First-principles data

Formula; Space group; System; experimental value; Functional; Remark; Highest optical phonon frequency at Γ [cm-1]
orthorhombic Al4P2AsSb; Pmm2, No. 25; -; -; LDA; without LO-TO splitting; 407
cubic In4Sb3P; P-43m, No. 215; -1.5% axial strain in the [110] direction; -; MACE-MPA-0+D3(BJ) (machine-learned potential); without LO-TO splitting; 292
tetragonal HfTiN2; P4/mmm, No. 123; P = 2 GPa; -; PET-OMat-S (machine-learned potential); without LO-TO splitting; 540
orthorhombic VAlB4; Pmmm, No. 47; -; -; PBE; without LO-TO splitting; 950
tetragonal LuTaO4; P-4m2, No. 115; -; -; r2SCAN; without LO-TO splitting; 675
orthorhombic Pb2LaTaO6; Amm2, No. 38; -; -; SevenNet-0 (machine-learned potential); without LO-TO splitting; 790
tetragonal Li6ZnO4; P4_2/nmc, No. 137; biaxially strained by +0.5% in the (001) plane; -; PBE; without LO-TO splitting; 665
monoclinic HfZrO4; Pc, No. 7; (001)-plane biaxial strain: -2.4%, cell clamped out of plane; -; PBEsol; without LO-TO splitting; 756
B20 OsSi; -; -; -; PBE; without LO-TO splitting; 478
monoclinic ZrSiN2O; Cc, No. 9; -; -; SevenNet-0+D3(BJ) (machine-learned potential); without LO-TO splitting; 989
antifluorite Rb2S; Fm-3m; -1% biaxial strain in the (001) plane; -; MACE-MPA-0 (machine-learned potential); without LO-TO splitting; 136
MoReS4; -; 2D sheet, uniaxial ε = -0.5% along the shortest lattice translation; -; PBEsol; without LO-TO splitting; 415
rhombohedral LuScO3; R3m, No. 160; +3% axial strain in the [0001] direction; -; PBEsol; without LO-TO splitting; 595
cubic AlN; F-43m, No. 216; biaxially strained by -0.8% in the (001) plane; AlN (F-43m): highest zone-centre phonon = 646 cm⁻¹ (film, infrared spectroscopic ellipsometry); PBE; without LO-TO splitting; 648
tetragonal HfGeO4; P-4m2, No. 115; -; -; r2SCAN; without LO-TO splitting; 751
Rb2SrBaBr6; P21/c; -; -; SevenNet-0 (machine-learned potential); without LO-TO splitting; 131
tetragonal CoAgZn2; P4/mmm, No. 123; biaxially strained by +1% in the (001) plane; -; PBE; without LO-TO splitting; 224
tetragonal ZrOS; P4/nmm; -2% uniaxial strain along [110]; -; PBEsol; without LO-TO splitting; 599
monoclinic SnZrSiO6; P2, No. 3; -; -; SevenNet-l3i5 (machine-learned potential); without LO-TO splitting; 1003
Ge2Sn; P-3m1; -; -; GFN1-xTB (tight binding); without LO-TO splitting; 274
trigonal SiGe; P3m1, No. 156; -1% axial strain in the [1-100] direction; Si0.5Ge0.5 (diamond-type random alloy, Fd-3m): highest zone-centre phonon = 490 cm⁻¹ (film, 300 K, Raman scattering); PET-OMAD-S (machine-learned potential); without LO-TO splitting; 461
cubic YHF; F-43m, No. 216; -; -; SevenNet-0 (machine-learned potential); without LO-TO splitting; 494
tetragonal GeBi2Te4; I-4m2, No. 119; -; GeBi2Te4 (R-3m): highest zone-centre phonon = 159.8 cm⁻¹ (single crystal, 4 K, Raman scattering); SevenNet-0 (machine-learned potential); without LO-TO splitting; 102
B1 PbTe; -; -; highest zone-centre phonon = 31.7 cm⁻¹ (a transverse optical mode, at 300 K); PBEsol; without LO-TO splitting; 43